DFT results

| Formula | Space group | System | Theory | Result | experimental value |
|---|---|---|---|---|---|
| NaLi$_{3}$Ta$_{2}$Nb$_{2}$O$_{12}$ | Cm, no. 8 | +1.5% biaxial strain parallel to (001) | DFT-PBE | volume 15.3 Å³/atom | - |
| ordered InSe$_{0.5}$S$_{0.5}$ | P6$_{3}$mc, no. 186 | external pressure of 2 GPa | PBE+D3(BJ) | lattice constant a 3.895 Å; lattice constant c 16.03 Å; density 5.370 g/cm³; mean distance to the nearest neighbour 2.575 Å; shortest distance from S to its first shell of neighbours 2.532 Å; longest distance from S to its first shell of neighbours 2.532 Å | - |
| W2ReS6 | - | 2D form | MACE-MPA-0 (machine-learned potential) | energy of formation -0.69 eV/atom | - |
| Hg$_{6}$SeTe$_{5}$ | Cm, no. 8 | - | PET-MAD-S 1.6 (machine-learned potential) | energy of formation -0.22 eV/atom | - |
| WS$_{3}$ | Pm-3m, no. 221 | -1.2% biaxial strain parallel to (111) | PBE0 | calculated band gap 0.00 eV | - |
| Au2CrF6 | P42/mnm | - | PBE+U | calculated gap between filled and empty bands at the mesh's k-points, which can be wider than the band gap (0 if under 0.1 eV) 0.00 eV | - |
| Al4P2AsSb | Pmm2 | at 4 GPa | CHGNet 0.3.0+D3(BJ) (machine-learned potential) | volume 21.3 Å³/atom | - |
| zinc-blende CdS | F-43m, no. 216 | external pressure of 4 GPa | DFT (LDA) | volume 22.9 Å³/atom | CdS (F-43m) at ambient pressure: volume 24.81 Å³/atom (diffraction) |